First-principles data

Task: estimate the r2SCAN result for Cd5Be3Se6Te2 in R3m, no. 160.
Answer: calculated bandgap 0.50 eV

Task: estimate the mBJ result for Ga2AlP3 in Cm, no. 8 (+1% equibiaxial strain in (010)).
Answer: calculated bandgap 2.24 eV

Q: What does HSE06 give for Zn3Y2O6 in R3m, no. 160?
A: The calculated bandgap is 3.09 eV.

Q: What does BEEF-vdW give for In2Si2O7 in C2/m, no. 12?
A: The calculated bandgap is 3.12 eV.

Q: What does HSE06 give for ordered Sc4.5Al1.5N in P-3m1, no. 164 (under 16 GPa)?
A: The calculated bandgap is 0.00 eV.

Task: estimate the r2SCAN result for WMn2AlB4 in Pmmm, no. 47.
Answer: calculated bandgap 0.00 eV

Q: What does HSE06 give for ordered SnSe0.5Te0.5 in Cm, no. 8 (uniaxially strained by -1% along [100])?
A: The calculated bandgap is 0.77 eV.

Q: What does rev-vdW-DF2 give for TiPt3Au2 in Cmmm?
A: The calculated bandgap is 0.00 eV.

Task: estimate the HSE06 result for hexagonal Co3N.
Answer: calculated bandgap 0.00 eV

Task: estimate the HSE06 result for GaS in Pnnm (started as Pnnm).
Answer: calculated bandgap 3.04 eV
In the lab, GaS (2H beta layered hexagonal, P63/mmc) shows a band gap of 2.58 eV (300 K, optical absorption).

Q: What does r2SCAN+D3(BJ) give for orthorhombic Ti3Sn (-1.5% equibiaxial strain in (001))?
A: The calculated bandgap is 0.00 eV.

Q: What does HSE06 give for FeCo2Ni5 in Cmmm, no. 65?
A: The calculated bandgap is 0.00 eV.